Computed values

MACE-MPA-0 (machine-learned potential) predicts that cubic Ru11Si5 (space group Pm-3m) has a volume per atom of 13.3 Å^3/atom. mBEEF predicts that tetragonal AgLaC (space group P4/nmm) has a volume per atom of 23.1 Å^3/atom. r2SCAN gives PtAuAg10 (space group Cm) (+0.8% uniaxial strain along [010]) a volume per atom of 17.2 Å^3/atom. PBEsol gives tetragonal MoO2 (+1.5% biaxial strain in the (110) plane) a volume per atom of 11.5 Å^3/atom. Measurements on unstrained MoO2 (P42/mnm) find a volume of 11.02 Å³/atom (diffraction).